{"formula": "ZnCo2O4", "sg": "Fd-3m", "observed": "ZnCo2O4 (Fd-3m): band gap = 1.3 eV (film, x-ray photoemission and absorption with optical spectroscopy)", "xc": "B3LYP", "theoretical band-gap energy [eV]": 4.08}
{"formula": "Mn5Si3-type Si3Ti5", "observed": "bulk modulus = 140 GPa (single crystal, Hill average of elastic constants measured by resonance)", "xc": "HSE06+D3", "B0 [GPa]": 175}
{"formula": "CePt2", "sg": "Fd-3m", "xc": "PBE0", "remark": "in its own antiferromagnetic order", "net magnetic moment μ [μB per atom]": 0.00}
{"formula": "K6P5S20Yb3", "sg": "#15", "xc": "BLYP", "formation enthalpy [eV/atom]": -1.01}
{"formula": "β-CN2Sr", "xc": "BLYP", "theoretical smallest direct gap [eV]": 4.03}
{"formula": "CsHgSe3Y", "sg": "#63", "case": "structure from r2SCAN with the rVV10 vdW correction", "observed": "band gap = 2.54 eV (orthorhombic, single crystal, (001) face, measured on (001) crystal face)", "xc": "G₀W₀@r²SCAN, plus r²SCAN's shift by spin-orbit coupling", "theoretical band-gap energy [eV]": 2.74}
{"formula": "rutile MnF2", "sg": "P42/mnm", "observed": "volume = 13.11 Å³/atom (diffraction)", "xc": "BLYP", "mean atomic volume [A^3/atom]": 13.8}
{"formula": "As2In2Sr", "sg": "#194", "observed": "a = 4.215, c = 18.067 Å (hexagonal)", "xc": "rev-vdW-DF2", "a [Å]": 4.266, "c-axis length [Å]": 18.128}
{"formula": "D03 Fe3Ga", "sg": "#225", "xc": "rev-vdW-DF2", "formation enthalpy [eV/atom]": -0.08}
{"formula": "cadmium thiogallate (CdGa2S4)", "xc": "optB88-vdW", "formation enthalpy [eV/atom]": -0.74}
{"formula": "BiClCu3O8Se2 francisite", "xc": "DFT (LDA)", "clamped-ion dielectric permittivity ε(∞)": 9.10}
{"formula": "tetragonal BiIO", "xc": "r²SCAN0", "remark": "the highest of several in any direction", "LO phonon frequency at Γ [cm-1]": 526}